SevenNet-l3i5+D3(BJ) (machine-learned potential) run on Ca₂HFCl₂ [P-4m2] finished: bulk modulus = 52 GPa
HSE06 hybrid DFT run on MgHgTe2 [Pmn21], at 1 GPa finished: volume = 33.7 Å³ per atom
SOGGA run on Li₃Tl [Fm-3m], at 3 GPa finished: volume = 16.1 Å³ per atom; vs experiment: Li3Tl (Fm-3m) at ambient pressure: volume = 18.55 Å³/atom (diffraction)
r2SCAN meta-GGA run on chalcopyrite CuGaTe2 [I-42d], +1% uniaxial strain along [100] finished: volume = 27.4 Å³ per atom